First-principles data

Q: What does PBEsol give for V$_2$ZrCo$_3$ in P4/mmm?
A: The density is 8.007 g/cm³, the average nearest-neighbour interatomic distance is 2.467 Å, the unit-cell parameter a is 2.866 Å, the c-axis length is 9.337 Å and the average nearest-neighbor distance at the 8-coordinate V site is 2.430 Å.

Q: What does PBEsol+DMFT give for TiGeO4 in I-4?
A: The computed band gap E$_g$ is 5.92 eV.

Q: What does SCAN give for Mg$_3$HfAu$_4$ in P4/mmm?
A: The average DOS within approximately ±0.2 eV of the Fermi level is 0.416 states/eV per atom.

Q: What does SG4 give for TiAu$_4$ in Pnma (biaxially strained by +1.5% in the (001) plane)?
A: The average DOS within approximately ±0.4 eV of the Fermi level is 0.461 states/eV per atom.

Task: estimate the PBEsol result for MnGeS$_3$ in Cmcm.
Answer: average DOS within approximately ±0.2 eV of the Fermi level 0.377 states/eV per atom, spin polarization near E$_F$ 48.44 %, magnetocrystalline anisotropy energy E$_{MCA}$ (positive favors an easy axis) -0.007 meV/atom, K$_u$ -0.066 MJ/m³ and orbital magnetic moment of the most magnetic element 0.007 Bohr magnetons

Task: estimate the LDA result for β-Ga2Se3 in Cc (+1.8% shear strain between [100] and [010]).
Answer: computed band gap E$_g$ 0.98 eV
In the lab, unstrained Ga2Se3 (β, Cc) shows a band gap of 1.96 eV (300 K, indirect, electroabsorption).

Task: estimate the LDA result for TaNb2W4Ti in R-3m.
Answer: average DOS within approximately ±0.2 eV of the Fermi level 0.885 states/eV per atom

Q: What does BEEF-vdW give for L12 MnPt$_3$ (up-up-down-down magnetic structure)?
A: The magnetization M is 0.00 μ_B/atom.
When MnPt3 (Pm-3m) is measured, the net moment is 1.01 μB/atom (give or take 0.08, on a bulk sample).

Task: estimate the r2SCAN result for Ti$_4$Ni$_3$ in P6/mmm.
Answer: E$_{form}$ -0.33 eV/atom

Task: estimate the vdW-DF2 result for Ta$_2$MoO$_6$ in P$\bar{3}$1m.
Answer: average DOS within approximately ±0.2 eV of the Fermi level 0.530 states/eV per atom, spin polarization near E$_F$ -26.67 % and largest on-site spin moment 2.257 Bohr magnetons

Task: estimate the rVV10 result for WPt$_2$Se$_3$Te$_3$ in Cm (at p = 4 GPa).
Answer: average DOS within approximately ±0.2 eV of the Fermi level 0.645 states/eV per atom

Q: What does mBEEF give for Pt$_2$Si in P$\bar{6}$2m?
A: The average DOS within approximately ±0.2 eV of the Fermi level is 0.203 states/eV per atom.